First-principles data

Within GW (G0W0 from LDA), YPtSb (F-43m) is found to have a calculated energy gap of 0.70 eV. When it is measured, the band gap is 0.16 eV (high-temperature resistivity).
Y$_{2}$ScInN$_{4}$ (P4mm) was studied in WC, where its calculated energy gap equals 0.35 eV.
BaSrHf2O6 (Cmmm) (+0.75% uniaxial strain along [100]) was studied in DFT (PBE), where its calculated energy gap equals 3.59 eV.
ZnSiN2 (P3m1) (+3.6% biaxial strain in the (0001) plane, other dimensions held) was studied in DFT-LDA, where its calculated energy gap equals 0.66 eV.
LiAgTa$_{2}$O$_{6}$ (R3) was studied in GW (G0W0 from PBE), where its calculated energy gap equals 3.74 eV.
2H-copper gallium oxide was studied in WC, where its calculated energy gap equals 0.89 eV. Experiment gives CuGaO2 (phase not stated) an optical gap of 3.6 eV (direct absorption edge, at F and L points).
Within DFT (PBE), aluminium phosphate tridymite (P6$_{3}$mc) ((0001) plane strained biaxially by -2.4%) is found to have a calculated energy gap of 5.26 eV. Measurements on unstrained AlPO4 (phase not stated) find an optical gap of 8.1 eV.
Within r2SCAN0, HfZr$_{2}$TiO$_{8}$ (C2/m) is found to have a calculated energy gap of 5.21 eV.
ordered Si$_{0.5}$Ge$_{0.5}$ (C2/m) was studied in HSE06@PBE, where its calculated energy gap equals 1.05 eV. When Si0.5Ge0.5 (alloy, amorphous) is measured, the optical gap is 1.45 eV (film, hydrogenated a-Si,Ge:H, about 50 at.% Ge, glow discharge, Tauc plot).
Within DFT (PBEsol), Ba$_{2}$Mn$_{3}$As$_{2}$O$_{2}$ (I$\bar{4}$m2) (uniaxial strain ∥ [110]: -2%) is found to have a calculated energy gap of 0.00 eV.
Within DFT (PBEsol), In2GaTe2Se (P3m1) (-4.5% biaxial strain in the (0001) plane, other dimensions held) is found to have a calculated energy gap of 0.00 eV.
CdZnS2 (Cm) was studied in DFT-LDA, where its calculated energy gap equals 1.25 eV.
ordered In$_{0.25}$Ga$_{0.75}$Se (P3m1) was studied in PBE+D3(BJ), where its calculated energy gap equals 0.63 eV.
Pt$_{3}$Se$_{4}$S$_{2}$ (R3) ((0001) plane strained biaxially by -2%) was studied in PBE+D3(BJ), where its calculated energy gap equals 0.00 eV.
ordered Ge$_{0.5}$Si$_{0.5}$O$_{2}$ (Cmmm) was studied in HSE03, where its calculated energy gap equals 4.83 eV.
Within revTPSS, SrCaSn$_{2}$O$_{6}$ (Fm$\bar{3}$m) is found to have a calculated energy gap of 1.62 eV.
Within DFT (PBE), cubic cadmium telluride ([001] axis strained by +1%, remaining dimensions unchanged) is found to have a calculated energy gap of 0.60 eV. Experimentally, unstrained CdTe (β, F-43m) has a band gap of 1.44 eV (300 K).
Within SCAN, Na$_{2}$BiSbO$_{6}$ (R3) ((0001) plane strained biaxially by +1%) is found to have a calculated energy gap of 1.90 eV.
Within PBE+rVV10L, W2MoVS8 (Pmm2) (-3% biaxial strain in the (010) plane) is found to have a calculated energy gap of 0.00 eV.
Na$_{2}$AuAlCl$_{6}$ (P4/mmm) was studied in SCAN, where its calculated energy gap equals 0.00 eV.
CdZrBi$_{2}$ (R$\bar{3}$m) was studied in DFT (PBE), where its calculated energy gap equals 0.00 eV.
LaScAlN$_{3}$ (P3m1) was studied in WC, where its calculated energy gap equals 0.00 eV.
Within r2SCANh, Li$_{2}$TaVO$_{6}$ (R$\bar{3}$) is found to have a calculated energy gap of 2.38 eV.
Within DFT (PBE), thallium lead iodide (Pm$\bar{3}$m) (at 2 gigapascals) is found to have a calculated energy gap of 1.06 eV. Measurements on TlPbI3 (perovskite-like) at ambient pressure find a band gap of 2.3 eV.
ordered Hf$_{0.5}$Ti$_{0.5}$O$_{2}$ (P2$_{1}$2$_{1}$2) (+1.5% [100]/[010] shear strain) was studied in DFT-LDA, where its calculated energy gap equals 2.70 eV. As measured, Hf0.5Ti0.5O2 (orthorhombic, Pbcn) has an optical gap of 3.42 eV (film, annealed, indirect allowed transition, XPS Hf:Ti 0.38:0.62, optical absorption).
Within PBE0@PBE, Na$_{2}$In$_{2}$S$_{3}$ (C2/m) ((010) plane strained biaxially by -0.8%) is found to have a calculated energy gap of 2.78 eV.
LaCd4 (I4/mmm) (+5.4% shear strain between [100] and [001]) was studied in DFT-LDA, where its calculated energy gap equals 0.00 eV.
BaAl$_{2}$TiO$_{6}$ (P4/mmm) was studied in HSE06 hybrid DFT, where its calculated energy gap equals 1.27 eV.
bismuth scandate (P4mm) (at 16 gigapascals) was studied in DFT (PBEsol), where its calculated energy gap equals 1.29 eV.
NbVCSi (R3m) was studied in AM05, where its calculated energy gap equals 0.00 eV.
InGa2Bi3 (P3m1) (at 1.5 GPa) was studied in DFT (PBEsol), where its calculated energy gap equals 0.00 eV.
Within DFT (PBEsol), MnFeNi6 (P4/mmm) (on the lattice of MnFePd6) is found to have a calculated energy gap of 0.00 eV.